When FeNiS2V2 (Pm) is calculated with PET-OMat-S (machine-learned potential), the incompressibility is 142 GPa.
When β-quartz silicon(IV) oxide (biaxial ε∥ = +2%, (10-10) plane) is calculated with SCAN, the CBM effective mass is 0.52 m_e. As measured, SiO2 (amorphous) has an electron mass of 0.5 m_e (film, tunnelling effective mass, thermally grown thin oxide, Fowler-Nordheim tunnelling).
We ran MACE-MPA-0 (machine-learned potential) on AgPbLaTeO6 (F-43m) (remark: without LO-TO splitting) and found that its highest Γ-point phonon frequency is 665 cm-1.
When GeBi2Te4 (I-4m2) is calculated with MACE-MPA-0 (machine-learned potential), the volume is 33.9 Å³/atom. When GeBi2Te4 (R-3m) is measured, the volume is 29.61 Å³/atom (diffraction).
When ZnSiO3 (zinc metasilicate) (Imm2) is calculated with MACE-MPA-0 (machine-learned potential), the formation energy per atom is -2.20 eV per atom. As measured, ZnSiO3 (phase not stated) has a formation enthalpy of -1260 kJ/mol, or -2.612 eV/atom (298 K).
When As3BiNi4 (Pmm2) (-1.5% uniaxial strain parallel to [100]) is calculated with PBE, the lattice parameter a is 3.701 Å, the unit-cell parameter b is 5.152 Å, the lattice parameter c is 6.668 Å, the density is 8.729 g/cm3, the mean NN distance is 2.456 Å and the distance from arsenic to the closest atom in its first coordination shell is 2.400 Å.
We ran PBEsol on MgCdZnSe3 (P3m1) and found that its lowest Γ-point phonon frequency excluding acoustic modes (imaginary reported as negative) is 37.32 cm-1.
When GeO6SnZn2 (R3) is calculated with PBE, the CBM effective mass is 0.18 m_e.